DFT-PBEsol predicts that BaSrCaRuO<sub>6</sub> in I-4, no. 82 has a calculated band gap of 0.0 eV.

DFT-r2SCAN gives InAl3P2As2 in R3m (+1% biaxial strain in the (0001) plane) a volume of 23 Å³/atom.

DFT-HSE06 gives IrPt3Sn8 in Pm-3m a bulk modulus of 111 GPa.

DFT-HSE06 gives Y<sub>2</sub>NO in R-3m, no. 166 a density of states within about 0.2 eV of the Fermi level of 0.215 states/eV per atom and a mean Fermi velocity of 8.854 10⁵ m/s.

BEEF-vdW predicts that Ca2InNi2 in Immm (remark: without LO-TO splitting) has a highest zone-center phonon frequency of 187 cm-1.

MACE-MPA-0 (machine-learned potential) gives NaGaH in R-3m a lowest optical phonon at the zone centre (negative if imaginary) of 125.0 cm⁻¹.

DFT-r2SCAN gives the Pd-Ag compound Pd<sub>3</sub>Ag in Cmmm, no. 65 a lattice constant a of 5.549 Å, a lattice constant b of 8.047 Å, a lattice constant c of 2.765 Å, a density of 11.49 g/cm³ and a mean distance to the nearest neighbour of 2.765 Å.

DFT-r2SCAN gives hexagonal-diamond Ge (biaxially strained by +2.4% in the (11-20) plane) (remark: without LO-TO splitting) a highest zone-center phonon frequency of 287 cm-1. As measured, unstrained Ge (4-layer polytype, P63/mmc) has a highest zone-centre phonon of 299 cm⁻¹ (powder, Raman).

HSE06+D3(BJ) gives TiVS<sub>2</sub>Se<sub>2</sub> in P-3m1, no. 164 a calculated band gap of 0.0 eV.

DFT-r2SCAN predicts that francium lead fluoride (FrPbF<sub>3</sub>) in Pm-3m, no. 221 has a lattice constant a of 4.854 Å, a density of 7.073 g/cm³, a mean distance to the nearest neighbour of 2.628 Å and a mean distance from Fr to its 12 nearest neighbours of 3.432 Å.

PET-OMat-S (machine-learned potential) predicts that cadmium selenide (CdSe) in I4/m, no. 87 has a lowest optical phonon at the zone centre (negative if imaginary) of 27.64 cm⁻¹.

DFT-HSE06 gives Ag<sub>3</sub>PS<sub>4</sub> in Pmn2<sub>1</sub>, no. 31 a calculated band gap of 2.2 eV. Experiment gives it a band gap of 2.43 eV (powder, diffuse reflectance).

DFT-HSE06 gives mercury selenide (HgSe) in P3<sub>2</sub>21, no. 154 (uniaxial strain ε = -0.75% along [1-100]) a volume of 29 Å³/atom. Measurements on unstrained HgSe (F-43m) find a volume of 28.15 Å³/atom (diffraction).

N12 gives copper mercury tin sulfide (Cu<sub>2</sub>HgSnS<sub>4</sub>) in I-42m, no. 121 a lowest optical phonon at the zone centre (negative if imaginary) of 49.56 cm⁻¹.

DFT-r2SCAN predicts that the V-Zn compound VZn<sub>3</sub> in Pm-3m, no. 221 has a density of states within about 0.2 eV of the Fermi level of 0.464 states/eV per atom and a mean Fermi velocity of 3.867 10⁵ m/s.

DFT-PBEsol gives the Hf-Nb-Mo compound HfNb<sub>2</sub>Mo in P4/mmm, no. 123 a lowest optical phonon at the zone centre (negative if imaginary) of 103.4 cm⁻¹.